Task: estimate the SevenNet-0 (machine-learned potential) result for VMnFeGa (P42/mmc).
Answer: volume 11.9 Å³ per atom

Task: estimate the DFT-LDA result for AlTi (C2/m).
Answer: calculated band gap 0.00 eV
As measured, AlTi (P4/mmm) has a band gap of 0 eV (metallic, no gap).

Q: What does r²SCAN+D4 give for C₆H₁₆ClN (No. 159) (at 1 GPa)?
A: The calculated band gap is 6.53 eV.

Task: estimate the BEEF-vdW result for InPd₃Sb₆Sn₂ (No. 148).
Answer: energy of formation -0.17 eV per atom

Task: estimate the SevenNet-0 (machine-learned potential) result for Al₃Ga₃N₅Sb (No. 25) (remark: without LO-TO splitting).
Answer: top optical phonon 666 cm⁻¹

Q: What does HSE06 hybrid DFT give for Fe₁₃Ge₃ (No. 221) (+1.5% uniaxial strain parallel to [110])?
A: The net moment is 2.28 μB per atom.

Task: estimate the DFT (PBEsol) result for CuZr (Cm).
Answer: volume 16.9 Å³ per atom

Task: estimate the DFT (PBEsol) result for NdO₆RuSr₂ (No. 225) (remark: doubtful).
Answer: calculated band gap 0.00 eV

Q: What does revTPSS give for Al4NPSb2 (R3m) (on the lattice of Ga4NPSb2)?
A: The density of states within about 0.2 eV of the Fermi level is 0.120 states/eV per atom.

Q: What does r2SCAN meta-GGA give for Ba₃Co₂O₆ (No. 139)?
A: The density is 6.294 g/cm³, the mean distance to the nearest neighbour is 2.180 Å, the lattice constant a is 3.902 Å, the lattice constant c is 21.69 Å and the mean distance from the Co site to its 5 nearest neighbours is 1.972 Å.

Task: estimate the PET-OMat-S+D3(BJ) (machine-learned potential) result for ordered AlP₀.₇₅As₀.₂₅ (No. 160).
Answer: energy of formation -0.53 eV per atom

Task: estimate the DFT (PBEsol) result for MoNb₂O₈ (No. 12).
Answer: energy of formation -2.46 eV per atom

Q: What does r2SCAN meta-GGA give for AgAuIn₄Pd₆ (No. 156) (keeping the AuAgCu₆In₄ lattice)?
A: The mean distance to the nearest neighbour is 2.686 Å and the mean distance from the Pd site to its first shell of neighbours is 2.887 Å.

Task: estimate the DFT (PBEsol) result for ordered BaAu₃Si₀.₅Ge₀.₅ (No. 99).
Answer: density of states within about 0.2 eV of the Fermi level 0.493 states/eV per atom

Q: What does HSE06 hybrid DFT give for CMoPbTi (No. 186)?
A: The density of states within about 0.2 eV of the Fermi level is 0.259 states/eV per atom.

Q: What does r2SCAN meta-GGA give for Ag₃La₄Li (No. 25)?
A: The volume is 28.9 Å³ per atom.

Task: estimate the PET-OMat-S (machine-learned potential) result for Gd₂Mn₄Sn₄Y (No. 71) (remark: not the ground state).
Answer: energy of formation -0.30 eV per atom

Q: What does mTASK give for zinc-blende MgSe (F-43m) (+1.5% biaxial strain in the (001) plane)?
A: The median energy of the optical transitions is 9.338 eV.

Q: What does PET-OMat-S (machine-learned potential) give for O₆OsSr₂Ti (No. 225) (remark: without LO-TO splitting)?
A: The top optical phonon is 806 cm⁻¹.

Q: What does PBEsol+D3(BJ) give for ordered Mg₀.₅Zn₀.₅Se (No. 187)?
A: The elastic constant C44 is 24.64 GPa, the Poisson's ratio (Hill average) is 0.378, the longitudinal speed of sound in a polycrystal is 4.274 km/s, the transverse speed of sound in a polycrystal is 1.892 km/s and the elastic Debye temperature is 225.7 K.

Task: estimate the SevenNet-l3i5 (machine-learned potential) result for InSnV₆ (No. 200).
Answer: energy of formation 0.04 eV per atom

Task: estimate the DFT (PBEsol) result for AsB₅P₂Sb₂ (No. 1) (P1 ordering, 56% unlike pairs).
Answer: mean electronic relative permittivity 10.86 and long-wavelength refractive index (mean over directions) 3.295

Q: What does r2SCAN meta-GGA give for Cu₃Pb (No. 166)?
A: The energy of formation is 0.15 eV per atom.

Task: estimate the HSE06 hybrid DFT result for C₂MoNb (No. 187) (at 5 GPa).
Answer: density of states within about 0.2 eV of the Fermi level 0.308 states/eV per atom and mean Fermi velocity 5.891 10⁵ m/s